DFT results

At the HSE level, chalcopyrite AgInS2 (I-42d) shows a calculated energy gap of 1.47 eV. Measurements on AgInS2 (I-42d) find a band gap of 1.91 eV (chalcopyrite, 300 K, direct, unpolarised light, photoconductivity).
According to r²SCAN, BiPd2Te (P-6m2) has a ΔHf of -0.35 eV atom⁻¹.
At the derived from a search for surface states (r2SCAN) level, yttrium sesquitelluride (Y2Te3) (C2/m) shows a bulk bandgap retention at the surface with a semilocal functional of 100 %.
According to r2SCAN+rVV10, PbAuY (F-43m) has a V/N of 25.8 Å^3/atom. In experiments on it, the volume is 25.39 Å³/atom (diffraction).
At the r²SCAN level, ZrTa4B10 (R-3m) shows a ΔHf of -0.78 eV atom⁻¹.
At the HSE06+D3 level, PbSbO2Cl (Cmcm) shows a V/N of 18.1 Å^3/atom. Experiment gives PbSbO2Cl (Cmcm) a volume of 18.69 Å³/atom (diffraction).
According to G0W0@r2SCAN, PtNa2O2 (Immm) has a G0W0-corrected r2SCAN minimum direct band gap of 3.82 eV and a direct QP gap minus fundamental QP gap (G_0W_0 from r2SCAN) of 0.20 eV.
At the r²SCAN level, TiHf2Si5As (Pmmn) shows a ΔHf of -0.59 eV atom⁻¹.